DFT results

Calculations on Ca4Al6WO16 (space group I-43m) with DFT (PBE) yield a volume of 15.6 Å³ per atom. In experiments on Ca4Al6WO16 (I-43m), the volume is 14.85 Å³/atom (diffraction).

With B3LYP, we obtain for rock-salt SrSe (space group Fm-3m) a volume of 32.0 Å³ per atom. In experiments on it, the volume is 30.23 Å³/atom (diffraction).